Simulation summary

Task: estimate the r2SCAN+rVV10 result for InAlNBr [R3m].
Answer: D(E) averaged from about 0.2 eV below to about 0.2 eV above EF 0.178 states/eV per atom and Fermi velocity averaged over the Fermi surface 5.962 10⁵ m/s

Q: What does DFT (PBE) give for Y2GeO5 [C2/c] (+1.6% biaxial strain in the (001) plane, other dimensions held)?
A: The average distance from each atom to its closest neighbor is 1.945 angstrom, the shortest center-to-vertex distance in the Ge coordination polyhedron is 1.768 angstrom and the first-shell Ge bond distance (max.) is 1.807 angstrom.

Task: estimate the DFT (r2SCAN) result for Ta3W2C5 [R-3m] (+1.5% biaxial strain in the (0001) plane) (remark: doubtful).
Answer: D(E) averaged from about 0.2 eV below to about 0.2 eV above EF 0.338 states/eV per atom

Q: What does DFT (PBEsol) give for InP3O9 [Cc]?
A: The computed Eg^dir is 4.681 eV.

Q: What does DFT (r2SCAN) give for Zn2GeGa5 [P3m1]?
A: The cell volume per atom is 20 Å3/atom.

Task: estimate the DFT (PBE) result for TaNbMo2Co8 [P3m1].
Answer: D(E) averaged from about 0.4 eV below to about 0.4 eV above EF 1.456 states/eV per atom, spin polarization ratio near the Fermi energy -7.26 % and maximum site-projected spin moment 0.624 μ_B

Task: estimate the rev-vdW-DF2 result for PtTe2 [P-3m1] (-2% biaxial strain in the (10-10) plane) (remark: without LO-TO splitting).
Answer: ω_max(Γ) 169 cm⁻¹

Task: estimate the hybrid DFT (HSE06) result for FePb2SbO6 [P4/mmm] (at 4 GPa).
Answer: maximum site-projected spin moment 4.244 μ_B

Task: estimate the PBEsol+SOC result for VAl3 [I4/mmm] (on the lattice of TaAl3).
Answer: D(E) averaged from about 0.2 eV below to about 0.2 eV above EF 0.234 states/eV per atom and Fermi velocity averaged over the Fermi surface 2.044 10⁵ m/s

Task: estimate the PBE0 result for geikielite (MgTiO3) [R-3].
Answer: computed Eg^dir 5.920 eV
In experiments on it, the band gap is 3.7 eV (298 K).

Task: estimate the TPSS result for B2 TiRu [Pm-3m].
Answer: cell volume per atom 14 Å3/atom
In the lab, it shows a volume of 14.47 Å³/atom (diffraction).

Task: estimate the DFT (PBEsol) result for zincblende GaSb [F-43m] (+2% biaxial strain in the (001) plane, other dimensions held) (remark: without LO-TO splitting).
Answer: ω_max(Γ) 212 cm⁻¹
In the lab, unstrained GaSb (zinc blende, F-43m) shows a highest zone-centre phonon of 225.6 cm⁻¹ (Raman scattering).

Q: What does DFT (PBEsol) give for Sn2CSi2 [R3m]?
A: The cell volume per atom is 21 Å3/atom.

Q: What does PW91 give for NiAl [R-3m] (on the lattice of NiPt)?
A: The D(E) averaged from about 0.2 eV below to about 0.2 eV above EF is 0.758 states/eV per atom and the Fermi velocity averaged over the Fermi surface is 3.945 10⁵ m/s.

Q: What does DFT (PBEsol) give for NaLiSe2 [P3m1] (remark: doubtful: the gap is so narrow that the bands may be inverted)?
A: The CBM effective mass is 0.19 m_0.

Q: What does PET-OMAD-S (machine-learned potential) give for RbBSe3 [P2_1/c] (+0.8% biaxial strain in the (100) plane)?
A: The E_strained − E_unstrained is 0.469 meV/atom and the average in-plane stress (tensile positive) is 0.325 GPa.